{"formula": "trigonal ordered PbSe0.8Te0.2", "sg": "P-3m1", "xc": "MVS", "effective mass of electrons [m0]": 0.71}
{"formula": "cubic NaIn3", "sg": "Pm-3m", "xc": "DFT (r2SCAN)", "B_0 [GPa]": 35}
{"formula": "tetragonal Ni2AuZn", "sg": "P4/mmm", "xc": "DFT (r2SCAN)", "B_0 [GPa]": 178}
{"formula": "tetragonal Fe2Pt5Zn", "sg": "I4/mmm", "xc": "DFT (LDA)", "average DOS within approximately ±0.2 eV of the Fermi level [states/eV per atom]": 0.843, "spin polarization P close to the Fermi level [%]": 6.73, "maximum atom-resolved spin moment [μB]": 2.676}
{"formula": "hexagonal Hf3AuCu2Zn3", "sg": "P-62m", "xc": "DFT (r2SCAN)", "enthalpy of formation [eV atom⁻¹]": -0.31}
{"formula": "monoclinic RuCuAl4", "sg": "C2/m", "case": "+3% [100] uniaxial strain", "xc": "DFT (r2SCAN)", "average DOS within approximately ±0.2 eV of the Fermi level [states/eV per atom]": 0.228, "strain energy [meV per atom]": 6.132, "σ_uniaxial (tensile > 0) [GPa]": 4.382}
{"formula": "FeSc2Si2", "sg": "P4/mbm", "xc": "DFT (r2SCAN)", "net magnetic moment μ [μ_B/atom]": 0.34}
{"formula": "trigonal SrCoAlO6", "sg": "P-31c", "xc": "PET-OMat-S (machine-learned potential)", "single-crystal elastic constant C44 [GPa]": 41.36, "Poisson's ratio ν_H in the Hill approximation": 0.363, "longitudinal wave velocity of the polycrystalline aggregate [km s⁻¹]": 5.710, "v_t (polycrystal) [km s⁻¹]": 2.647, "Debye temperature derived from elastic moduli [K]": 379.3}
{"formula": "monoclinic Y4Cu4Se3STe4", "sg": "Pm", "xc": "DFT (PBEsol)", "theoretical smallest direct gap [eV]": 0.975}
{"formula": "delta-GaSe", "sg": "P63mc", "xc": "DFT (LDA)", "V/N [Å3/atom]": 23.8, "measured": "volume 24.41 Å³/atom (diffraction)"}
{"formula": "trigonal V6CO2", "sg": "P-31m", "xc": "DFT (PBEsol)", "single-crystal elastic constant C33 [GPa]": 377.7, "single-crystal elastic constant C44 [GPa]": 136.6, "Poisson's ratio ν_H in the Hill approximation": 0.321, "longitudinal wave velocity of the polycrystalline aggregate [km s⁻¹]": 8.004, "v_t (polycrystal) [km s⁻¹]": 4.109, "Debye temperature derived from elastic moduli [K]": 627.4}
{"formula": "orthorhombic MgCrFe2B4", "sg": "Pmmm", "xc": "SOGGA", "remark": "doubtful: it includes the strain energy of another functional's geometry", "enthalpy of formation [eV atom⁻¹]": -0.41}
{"formula": "NaCdF3", "sg": "Pm-3m", "xc": "PBEsol+D3(BJ)", "min. optical phonon freq. at Γ (imag. as negative) [1/cm]": -127.2, "energy at which optical absorption first reaches 10 per micrometre [eV]": 4.815, "power reflection coefficient at 589 nm [%]": 4.005, "n(589 nm)": 1.500, "k (589 nm)": 0.000, "n(193 nm)": 1.493}
{"formula": "tetragonal Ba2Ca2PBiS", "sg": "I4mm", "xc": "MACE-MPA-0+D3(BJ) (machine-learned potential)", "remark": "without LO-TO splitting", "ω_max(Γ) [1/cm]": 382}
{"formula": "L12 TiPd3", "case": "+2.4% biaxial strain parallel to (111)", "xc": "DFT (PBEsol)", "min. optical phonon freq. at Γ (imag. as negative) [1/cm]": 118.1}
{"formula": "orthorhombic NbWRuCu5", "sg": "Pmm2", "xc": "DFT (LDA)", "remark": "doubtful: it includes the strain energy of another functional's geometry", "enthalpy of formation [eV atom⁻¹]": 0.33}
{"formula": "tetragonal MoPd5Te", "sg": "P4/mmm", "xc": "TM", "theoretical bandgap [eV]": 0.00}
{"formula": "monoclinic MnPtO4", "sg": "C2/m", "xc": "r2SCAN+rVV10", "B_0 [GPa]": 81}
{"formula": "Pd6AuAg", "sg": "P4/mmm", "xc": "DFT (r2SCAN)", "single-crystal elastic constant C44 [GPa]": 72.51, "Poisson's ratio ν_H in the Hill approximation": 0.364, "longitudinal wave velocity of the polycrystalline aggregate [km s⁻¹]": 4.330, "v_t (polycrystal) [km s⁻¹]": 2.000, "Debye temperature derived from elastic moduli [K]": 269.2}
{"formula": "monoclinic SnGeO3", "sg": "P21/c", "xc": "r2SCAN+rVV10", "density ρ [g/cm^3]": 4.596, "avg. NN distance r_NN [Å]": 1.837, "unit-cell parameter a [Å]": 6.822, "length of lattice vector b [Å]": 9.016, "length of lattice vector c [Å]": 5.811, "conventional-cell β [deg]": 104.6}
{"formula": "tetragonal La2Ag4Al3Si", "sg": "P-4m2", "xc": "hybrid DFT (HSE06)", "remark": "doubtful: it includes the strain energy of another functional's geometry", "enthalpy of formation [eV atom⁻¹]": -0.36}
{"formula": "GdHO2", "sg": "P21/m", "xc": "hybrid DFT (HSE06)", "theoretical bandgap [eV]": 5.38}
{"formula": "orthorhombic LaMnGe", "sg": "Pmmn", "case": "++−− spin pattern", "xc": "DFT (r2SCAN)", "net magnetic moment μ [μ_B/atom]": 0.00}
{"formula": "trigonal Rb2LiCrI6", "sg": "P-3m1", "xc": "MS1", "maximum atom-resolved spin moment [μB]": 3.070}
{"formula": "orthorhombic Ni3GeS4", "sg": "Pmm2", "xc": "AM05", "remark": "doubtful: it includes the strain energy of another functional's geometry", "enthalpy of formation [eV atom⁻¹]": -0.29}
{"formula": "tetragonal Co3Al2", "sg": "P4/mmm", "case": "+1.5% biaxial strain parallel to (001)", "xc": "PBEsol+SOC", "average DOS within approximately ±0.2 eV of the Fermi level [states/eV per atom]": 0.748, "maximum atom-resolved spin moment [μB]": 1.775, "largest absolute orbital contribution to an atom's magnetic moment [μB]": 0.076}
{"formula": "orthorhombic Nb2WCo4Cu", "sg": "Pmmm", "xc": "DFT (PBEsol)", "theoretical bandgap [eV]": 0.00}
{"formula": "tetragonal Co2MnGa", "sg": "P4/mmm", "case": "ordered P4/mmm structure with 67% unlike-atom pairs", "xc": "DFT (PBEsol)", "net magnetic moment μ [μ_B/atom]": 1.02, "measured": "Co2MnGa (cubic Heusler, Fm-3m): saturation moment per atom 1.01 μB"}
{"formula": "rhombohedral Zr2InB", "sg": "R-3m", "xc": "r2SCAN+rVV10", "enthalpy of formation [eV atom⁻¹]": -0.54}
{"formula": "Nb2TaMo", "sg": "Fm-3m", "xc": "BLYP", "average DOS within approximately ±0.2 eV of the Fermi level [states/eV per atom]": 1.184, "average v_F [10⁵ m/s]": 5.509}
{"formula": "tetragonal CaB2Te4", "sg": "I4/m", "xc": "RS-DDH", "theoretical smallest direct gap [eV]": 1.774}
{"formula": "monoclinic C32H16O6", "sg": "P21/c", "case": "under 1 GPa pressure", "xc": "rVV10", "remark": "without LO-TO splitting", "ω_max(Γ) [1/cm]": 3150}